crystal	symmetry	theory	result	experimental value
boron phosphide (BP)	No. 194	GFN1-xTB (tight binding)	volume 15.7 Å³/atom	BP (F-43m): volume = 11.77 Å³/atom (diffraction)
S1 Se2 Y2	No. 187	HSE06@PBE	calculated smallest direct gap 2.650 eV	-